Rb₂Cr₂O₇ in C2/c, +3% [010] uniaxial strain
functional: DFT (LDA)
volume: 16.4 Å³/atom
measured: unstrained Rb2Cr2O7 (C2/c): volume 17.69 Å³/atom (diffraction)

BaSrTiSnO₆ in Pmm2
functional: DFT (r2SCAN)
volume: 13.1 Å³/atom